First-principles data

According to DFT-PBE, orthorhombic SnZrPb2O6 (space group Pmm2) (in the unit cell of Pb2ZrTiO6) has a calculated Eg (direct) of 2.132 eV.
According to DFT-PBE, defect chalcopyrite zinc aluminum selenide (-1% uniaxial deformation along [001]) has a calculated Eg (direct) of 2.149 eV. As measured, unstrained ZnAl2Se4 (I-4) has a band gap of 3.52 eV (13 K, optical energy gap).
At the WC level, rhombohedral VLiF3 (space group R-3) (-4.5% isotropic strain within the (0001) plane) shows a calculated Eg (direct) of 2.146 eV.
At the AM05 level, trigonal Ga3P2As (space group P3m1) shows a calculated Eg (direct) of 1.239 eV.